Within AM05, tetragonal MnIr4 (#87) (remark: not the ground state) is found to have a magnetization M of 0.57 Bohr magnetons per atom. EuC2 (I4/mmm) was studied in HISS, where its magnetization M equals 2.33 Bohr magnetons per atom. As measured, EuC2 (C2/c) has a saturation moment per atom of 2.233 μB (ceramic, 2.5 K, vibrating sample magnetometry up to 14 T). tetragonal YMnSi (#129) (using the LaMnSi cell parameters) was studied in LDA, where its magnetization M equals 0.66 Bohr magnetons per atom. trigonal Ti2Ru (#164) was studied in MS-B86bl, where its magnetization M equals 0.42 Bohr magnetons per atom.